## MoRh3 in Pm-3m, on the lattice of NbRh3
r²SCAN results
incompressibility: 255 GPa

## cubic MnZn3 in Pm-3m
SevenNet-l3i5 (machine-learned potential) results
remark: not the ground state
incompressibility: 101 GPa

## trigonal C5Si4Ta in P3m1
PET-OMat-S (machine-learned potential) results
incompressibility: 198 GPa

## tetragonal Co4LuP2 in P4_2/mnm
SevenNet-l3i5 (machine-learned potential) results
incompressibility: 193 GPa

## tetragonal CoMoNi in I4mm
MACE-MPA-0 (machine-learned potential) results
incompressibility: 184 GPa

## hexagonal CoFe in P-6m2
r²SCAN results
incompressibility: 307 GPa
lab value: CoFe (Pm-3m): bulk modulus 188 GPa (300 K)

## cubic hafnium mononitride in Fm-3m, in the TiN lattice
GGA-PBEsol results
incompressibility: 637 GPa
lab value: unstrained HfN (rock salt, Fm-3m): bulk modulus 306 GPa (from single-crystal elastic constants)

## tetragonal HfN2Zr in P4/mmm
r²SCAN results
incompressibility: 273 GPa

## tetragonal GaInTe2 in P4/mmm
GGA-PBE results
incompressibility: 42 GPa

## B1 indium(III) arsenide
LDA results
incompressibility: 76 GPa
lab value: bulk modulus 40.6 GPa (6-coordinate, high-pressure phase)

## monoclinic As2Nb3P2Ta in Cm
PET-OMat-S (machine-learned potential) results
incompressibility: 176 GPa

## rhombohedral Be2Cd2SeTe3 in R3m
PET-MAD-S 1.6 (machine-learned potential) results
incompressibility: 47 GPa

## hexagonal Bi3PZr5 in P6_3/mcm
MACE-MPA-0 (machine-learned potential) results
incompressibility: 105 GPa

## Ag in Fm-3m
r²SCAN results
incompressibility: 105 GPa
lab value: bulk modulus 104 GPa (300 K)

## wurtzite BP in P63mc
GGA-PBE results
incompressibility: 162 GPa
lab value: BP (zinc blende, F-43m): bulk modulus 173 GPa (elastic measurements)

## hexagonal MoN2Zr in P-6m2
PET-OMAD-S (machine-learned potential) results
incompressibility: 277 GPa

## tetragonal Al2NiRu in P4/mmm
MACE-MPA-0 (machine-learned potential) results
incompressibility: 176 GPa

## monoclinic Cd7SSeTe5 in Cm
Stillinger-Weber (force field) results
incompressibility: 46 GPa

## cubic GeTa3 in Pm-3n, in the Ta3Sn lattice
PET-OMAD-S (machine-learned potential) results
incompressibility: 138 GPa

## cubic GaN4Sc3 in Pm-3m
PET-OMAD-S (machine-learned potential) results
incompressibility: 195 GPa

## orthorhombic Co2NiPt in Cmmm
PET-OMat-S (machine-learned potential) results
incompressibility: 178 GPa

## cubic Cl6Rb2W in Fm-3m, in the Rb2WBr6 lattice
PET-OMat-S (machine-learned potential) results
incompressibility: 4 GPa

## fluorite-type CoSi2 in Fm-3m
r²SCAN results
incompressibility: 197 GPa
lab value: CoSi2 (Fm-3m): bulk modulus 158 GPa (298 K, 660 Å film on Si(100), from fitted C11 and C12, Brillouin scattering)

## Zr2NS in P4/mmm
SevenNet-0 (machine-learned potential) results
incompressibility: 191 GPa

## rhombohedral O6Pb2PdZn in R3
GGA-PBEsol results
incompressibility: 111 GPa

## Cu2O in Pn-3m
PET-OMAD-S (machine-learned potential) results
incompressibility: 124 GPa
lab value: bulk modulus 112 GPa (cuprite, simple cubic, quoted earlier experiment)

## IrCo in C2/m
MACE-MPA-0 (machine-learned potential) results
incompressibility: 274 GPa

## hexagonal AuPt in P-6m2
EAM (force field) results
remark: doubtful: it relaxed to a cell whose proportions differ from the given one's by over 8%
incompressibility: 165 GPa

## trigonal Ce2LaO3 in P-3m1
SevenNet-0 (machine-learned potential) results
incompressibility: 135 GPa

## B2 nickel monoaluminide in Pm-3m
CHGNet 0.3.0 (machine-learned potential) results
incompressibility: 159 GPa
lab value: bulk modulus 166 GPa

## rock-salt gallium(III) arsenide
GGA-PBE results
incompressibility: 71 GPa
lab value: GaAs (F-43m): bulk modulus 76.9 GPa (extrapolated to 0 K)

## monoclinic As3GaInY in C2/m
PET-OMat-S (machine-learned potential) results
incompressibility: 60 GPa